First-principles data

Na2C2O4 [P21/c]; r2SCAN+rVV10; formation energy: -1.68 eV per atom [experiment: formation enthalpy -1.714 eV/atom (powder, 298.15 K, solution calorimetry)]
TiV₂O₇ [Pa3̄]; r2SCAN+U; density: 2.76 g/cm³; energy above competing phases: -17 meV/atom